How well do first-principles methods describe RbBiF6 (R-3)?

### Volume
| source | value | notes |
|---|---|---|
| DFT-LDA | 15.02 Å³/atom | calculated |
| DFT (r2SCAN) | 16.73 Å³/atom | calculated |
| SevenNet-l3i5 (machine-learned potential) | 18.76 Å³/atom | calculated |
| r²SCAN+SOC | 16.72 Å³/atom | calculated |
| DFT (PBE) | 19.2 Å³/atom | calculated |
| r²SCAN+rVV10 | 15.89 Å³/atom | calculated |
| hybrid DFT (HSE06) | 18.38 Å³/atom | calculated |
| DFT (PBEsol) | 17.46 Å³/atom | calculated |
| PBE0 | 18.39 Å³/atom | calculated |
| measured | 16.93 Å³/atom | diffraction |

### Lattice constant a
| source | value | notes |
|---|---|---|
| DFT (r2SCAN) | 7.711 Å | calculated |
| hybrid DFT (HSE06) | 7.922 Å | calculated |
| measured | 7.71 Å | powder |
| measured | 7.712 Å | powder X-ray diffraction |

### Lattice constant c
| source | value | notes |
|---|---|---|
| DFT (r2SCAN) | 7.797 Å | calculated |
| hybrid DFT (HSE06) | 8.103 Å | calculated |
| measured | 7.889 Å | diffraction |
| measured | 7.89 Å | powder |